Calculations on Fe6NiPd5 in Immm with r2SCAN yield a Ni magnetic moment of 0.86 Bohr magnetons.
With r2SCAN, we obtain for Pb₂NiUS₅ in Cmc2₁ a Ni magnetic moment of 1.17 Bohr magnetons and a U magnetic moment of -1.60 Bohr magnetons.
With r2SCAN+rVV10, we obtain for PdVSe₄ in Cm a V magnetic moment of 1.16 Bohr magnetons.
With r2SCAN, we obtain for BaCa2YPt in P4/mmm a Ba magnetic moment of 0.09 Bohr magnetons, an Y magnetic moment of -0.03 Bohr magnetons and a Pt magnetic moment of 0.04 Bohr magnetons.
With r2SCAN+rVV10, we obtain for Cu₂TaS₄ in P4̄2m a Cu magnetic moment of 0.17 Bohr magnetons and a S magnetic moment of 0.10 Bohr magnetons.
With r2SCAN, we obtain for V2CrB2 in P4/mbm a V magnetic moment of -0.25 Bohr magnetons and a Cr magnetic moment of 0.65 Bohr magnetons.
Calculations on Ni5Pd2Pt5 in C2/m with r2SCAN yield a Pd magnetic moment of 0.28 Bohr magnetons.
With r2SCAN+U, we obtain for VP₄O₁₂ in C2/m a V magnetic moment of 0.82 Bohr magnetons.
With r2SCAN, we obtain for Fe₂Rh₅ZnB₂ in P4/mbm a Fe magnetic moment of 3.51 Bohr magnetons and a B magnetic moment of -0.04 Bohr magnetons.
Calculations on K₂InVF₆ in P1̄ with r2SCAN+U yield a V magnetic moment of 1.54 Bohr magnetons.
Calculations on Rb₂MoBr₂F₄ in I4/mmm with r2SCAN+U+rVV10 yield a Mo magnetic moment of 1.06 Bohr magnetons.
Calculations on YCo4Zn in F-43m with r2SCAN yield an Y magnetic moment of -0.25 Bohr magnetons, a Co magnetic moment of 1.76 Bohr magnetons and a Zn magnetic moment of -0.07 Bohr magnetons.
Calculations on PbCmV₂O₈ in I4̄m2 with r2SCAN yield a Pb magnetic moment of -0.14 Bohr magnetons and a magnetic moment per Cm site of 6.33 Bohr magnetons.
With r2SCAN, we obtain for YbGeF₇ in P2₁ an Yb magnetic moment of 0.97 Bohr magnetons.
Calculations on Fe₂RhGe in F4̄3m with r2SCAN yield a Rh magnetic moment of 0.39 Bohr magnetons and a Ge magnetic moment of -0.05 Bohr magnetons.
With r2SCAN, we obtain for TiFeCo₄ in F4̄3m a Ti magnetic moment of -0.78 Bohr magnetons, a Fe magnetic moment of 3.12 Bohr magnetons and a Co magnetic moment of 1.77 Bohr magnetons.
With r2SCAN, we obtain for Sr₂ZnOsO₆ double perovskite an Os magnetic moment of 0.90 Bohr magnetons.
With r2SCAN, we obtain for Mn₃Ni₄Zn in R3̄m a Zn magnetic moment of -0.05 Bohr magnetons.
With r2SCAN+rVV10, we obtain for CsNaVSe₃ in Cmcm a V magnetic moment of 1.11 Bohr magnetons.
With r2SCAN+U, we obtain for Ag2MnO2(PO4) in C2/m an Ag magnetic moment of -0.21 Bohr magnetons and a Mn magnetic moment of 2.57 Bohr magnetons.
With r2SCAN, we obtain for Fe₂Pd₃Pt in Cmmm a Fe magnetic moment of 3.40 Bohr magnetons and a Pt magnetic moment of 0.36 Bohr magnetons.
Calculations on CsMoF₆ in Immm with r2SCAN+U yield a Mo magnetic moment of 0.53 Bohr magnetons.
Calculations on CoPt in I4₁/amd with r2SCAN yield a Co magnetic moment of 2.14 Bohr magnetons and a Pt magnetic moment of 0.42 Bohr magnetons. In the lab, CoPt (CuAuI type, P4/mmm) shows an ordered moment of 1.6 μB (for Co, ordered). In the lab, CoPt (P4/mmm) shows an ordered moment of 0.25 μB (powder, for Pt, neutron diffraction).
Calculations on LaFeO₄ in I4₁/amd with r2SCAN+U yield a Fe magnetic moment of 2.38 Bohr magnetons and an O magnetic moment of 0.05 Bohr magnetons.
With r2SCAN+U+rVV10, we obtain for NaCuNpBr₆ in P3̄1c a Np magnetic moment of 2.99 Bohr magnetons.
With r2SCAN, we obtain for SrYMg₂Ni₈ in R3m an Y magnetic moment of -0.06 Bohr magnetons.
With r2SCAN+rVV10, we obtain for Eu₂PI in R3̄m a Eu magnetic moment of 6.80 Bohr magnetons and a P magnetic moment of -0.12 Bohr magnetons.
Calculations on Co₂VIn in P4/mmm with r2SCAN yield a V magnetic moment of 0.33 Bohr magnetons.
Calculations on Ag₂MnTeO₆ in R3 with r2SCAN+U yield a Mn magnetic moment of 2.69 Bohr magnetons.
Calculations on Ni(UO2)2(AsO4)2·12H2O in P-1 with r2SCAN+U+rVV10 yield a Ni magnetic moment of 1.74 Bohr magnetons.
With r2SCAN, we obtain for LiMgPdF6 in P42nm a Pd magnetic moment of 0.62 Bohr magnetons.
With r2SCAN, we obtain for AmTaF₇ in P2₁/m an Am magnetic moment of 6.20 Bohr magnetons and a Ta magnetic moment of 0.08 Bohr magnetons.